DFT results

Calculations on LaCaN (P4/nmm) with r2SCAN yield a volume of 28 Å³/atom.
Calculations on NiSe2 (P63mc) with LDA yield a bulk modulus of 70 GPa.
With SevenNet-l3i5 (machine-learned potential), we obtain for Bi4TiZr3 (P3m1) a shear modulus (Hill average) of 17.09 GPa, a Young's modulus (Hill average) of 47.47 GPa, an elastic constant C11 of 77.24 GPa, an elastic constant C12 of 65.77 GPa, an elastic constant C13 of 69.20 GPa and an elastic constant C33 of 78.90 GPa.
With rVV10, we obtain for VZrHfS6 (Cm) (spins alternating (010) planes) a volume of 21 Å³/atom.
Calculations on C6H12N2S4 (P-1) (at 1 GPa) with MACE-MPA-0+D3(BJ) (machine-learned potential) (remark: doubtful: it relaxed to a cell whose proportions differ from the given one's by over 8%) yield a volume of 10 Å³/atom.
With HSE06, we obtain for Mg5Na (P6/mmm) (on the lattice of SrMg5) an elastic constant C33 of 64.79 GPa, an elastic constant C44 of 21.02 GPa, a Poisson's ratio (Hill average) of 0.181, a longitudinal speed of sound in a polycrystal of 5.736 km/s, a transverse speed of sound in a polycrystal of 3.578 km/s and an elastic Debye temperature of 386.0 K.
Calculations on rhombohedral BaBiO3 (R-3) (-1% uniaxial strain along [0001]) with SCAN+rVV10 yield a calculated band gap of 0.3 eV.
Calculations on Sn3S2Te4 (P3m1) with HSE06+D3(BJ) yield a calculated band gap of 0.0 eV.
With evGW0@r2SCAN, we obtain for Ga6InAs7 (R3m) (-1.6% biaxial strain in the (0001) plane) a calculated band gap of 1.2 eV.
With TM, we obtain for SnSe (P63mc) a volume of 33 Å³/atom. Experiment gives SnSe (Fm-3m) a volume of 27.27 Å³/atom (diffraction).
Calculations on PbNi9Fe2 (P4/mmm) (on the lattice of Fe2Ni9Ge) with r2SCAN+rVV10 yield a net moment of 0.9 μB/atom.
With HSE06, we obtain for FeSbSe (P21/c) (+2.4% biaxial strain in the (001) plane) a volume of 18 Å³/atom.
With HSE06, we obtain for TaCo4Au (F-43m) (remark: doubtful; without LO-TO splitting) a top optical phonon of 276 cm-1.
With PBEsol, we obtain for BiNiPd6 (P4/mmm) (remark: without LO-TO splitting) a top optical phonon of 219 cm-1.
With LDA, we obtain for L10 FeNi (+1.12% shear strain between [001] and [100]) a density of states within about 0.2 eV of the Fermi level of 0.692 states/eV per atom, a mean Fermi velocity of 4.222 10⁵ m/s, a spin polarisation near the Fermi level of -11.90 %, a largest spin moment on one atom of 2.418 μB, an energy relative to the unstrained cell of 0.636 meV/atom and a shear stress of 1.815 GPa. In experiments on unstrained Fe0.5Ni0.5 (alloy, Fm-3m), the ordered moment is 2.54 μB (single crystal, for Fe, 300 K, disordered, neutron scattering).
Calculations on SrWAs3 (C2/m) with PET-OMAD-S (machine-learned potential) yield a shear modulus (Hill average) of 21.09 GPa, a Young's modulus (Hill average) of 53.89 GPa, a Poisson's ratio (Hill average) of 0.278, a longitudinal speed of sound in a polycrystal of 3.308 km/s, a transverse speed of sound in a polycrystal of 1.835 km/s and an elastic Debye temperature of 204.6 K.
Calculations on PdCaPO6 (P312) (-2.4% biaxial strain in the (0001) plane) with TM (remark: doubtful: the average over energy may be far from the value at the Fermi level itself, and can even change the other way) yield a density of states within about 0.2 eV of the Fermi level of 0.672 states/eV per atom.
With MACE-MPA-0 (machine-learned potential), we obtain for CuSrO2 (Cmcm) (-1% uniaxial strain along [010]) an energy relative to the unstrained cell of 0.530 meV/atom and a uniaxial stress, positive in tension of -1.222 GPa.
With PBEsol, we obtain for Ag3PtNb2 (Pmm2) a density of states within about 0.2 eV of the Fermi level of 0.460 states/eV per atom.
With vdW-DF-cx, we obtain for Sn3S5Te (P31m) a mean electron mass of 0.32 m_e.
Calculations on C6Cl2N2S4 (P21/c) (-1.2% biaxial strain in the (001) plane) with HSE06+D3 yield a volume of 18 Å³/atom. Experimentally, unstrained C6Cl2N2S4 (P21/c) has a volume of 16.90 Å³/atom (293 K, diffraction).
With MACE-MPA-0 (machine-learned potential), we obtain for AuPtO2 (P2/m) a volume of 15 Å³/atom.
Calculations on AuPd2Mn (Fm-3m) with LDA yield a calculated band gap of 0.0 eV.
With r2SCAN, we obtain for LiK2Rb3P2 (R-3m) (remark: doubtful) a hole mass (harmonic mean over directions) of 1.774 m_e.
With GW (G0W0@PBE), we obtain for Sc6TeO12 (R-3) (at 8 GPa) a calculated smallest direct gap of 6.077 eV and a median energy of the optical transitions of 10.61 eV.
Calculations on BaMn2NP (Cmcm) (at 5 GPa) with PBEsol (remark: not the ground state) yield a density of states within about 0.2 eV of the Fermi level of 0.752 states/eV per atom, a spin polarisation near the Fermi level of -23.34 % and a largest spin moment on one atom of 1.085 μB.
Calculations on ZnEu2H6 (P-3m1) with MACE-MPA-0 (machine-learned potential) yield a lowest optical phonon at the zone centre (negative if imaginary) of 108.3 cm⁻¹.
Calculations on Fe5B2Si (I4/mcm) with r2SCAN yield a net moment of 1.4 μB/atom. When Fe5B2Si (I4/mcm) is measured, the net moment is 1.13 μB/atom (at 5 K, from the magnetisation in 5 T, on a polycrystal).
With PBEsol+DMFT, we obtain for Zr4Cr3C2N5 (R3m) a largest lasting moment of a d shell in the paramagnet of 2.615 μB and a largest instantaneous moment of a d shell of 2.958 μB.
Calculations on NbTaLa2O8 (C2) with PBEsol (remark: doubtful) yield a mean electron mass of 2.32 m_e.
Calculations on MnCuBaS3 (P21/m) with SevenNet-0 (machine-learned potential) yield a volume of 22 Å³/atom.
Calculations on Cu4P3S4 (P-1) (-0.8% biaxial strain in the (001) plane) with MACE-MPA-0 (machine-learned potential) yield an energy relative to the unstrained cell of 0.434 meV/atom and a mean in-plane stress, positive in tension of -0.473 GPa.